When rhombohedral F<sub>12</sub>Li<sub>2</sub>TiW [R-3m] (-1.5% (0001) biaxial strain) is calculated with PBE+D3(BJ), the volume is 16 A^3/atom. We ran PW91 on antiperovskite CCo<sub>3</sub>Zn and found that its calculated E<sub>gap</sub> is 0.0 eV. We ran LDA on tetragonal BaHf<sub>2</sub>O<sub>6</sub>Sr [P4/mmm] (-1.5% (001) biaxial strain) and found that its calculated E<sub>g</sub> (direct) is 3.707 eV. We ran PBE on rhombohedral ordered Cd<sub>0.5</sub>Zn<sub>0.5</sub>O [R3m] and found that its lowest zone-center optical phonon frequency (negative if imaginary) is 62.82 1/cm. We ran LDA on hexagonal BN [P-6m2] and found that its calculated E<sub>g</sub> (direct) is 4.297 eV. When BN (hexagonal (layered), P63/mmc) is measured, the smallest direct gap is 6.42 eV (film, 300 K, photocurrent excitation spectroscopy). We ran rev-vdW-DF2 on beta′-RuTa (relaxed from Cmmm) and found that its density of electronic states g(E) within roughly 0.2 eV on either side of the Fermi level is 0.987 states/eV per atom and its average electron speed at the Fermi level is 5.011 10⁵ m/s. When a sheet of GeS is calculated with rev-vdW-DF2, the calculated E<sub>g</sub> (direct) is 1.780 eV. We ran MACE-MPA-0 (machine-learned potential) on VMn2Al [Pm-3m] and found that its volume is 12 A^3/atom. We ran non-SCC DFTB (tight binding) on beta-quartz O<sub>2</sub>Si (-0.8% (10-10) biaxial strain) and found that its volume is 13 A^3/atom. In experiments on unstrained O2Si (P6222), the volume is 13.23 Å³/atom (diffraction). We ran PBE on monoclinic Ge<sub>2</sub>MoNbSi<sub>6</sub>W<sub>2</sub> [Pm] and found that its density of electronic states g(E) within roughly 0.4 eV on either side of the Fermi level is 0.233 states/eV per atom. We ran PBEsol on trigonal Nd<sub>2</sub>O<sub>2</sub>S [P-3m1] (remark: doubtful: the run may have ended in a false, metastable or unconverged electronic or spin state) and found that its formation energy from the elements is -3.1 eV per atom. In the lab, it shows a formation enthalpy of -1734 kJ/mol (powder, average of compiled experimental values). We ran r2SCAN on Zn6S2Se3Te [P3m1] (+3% shear strain between [0001] and [1-100]) and found that its calculated E<sub>g</sub> (direct) is 0.846 eV.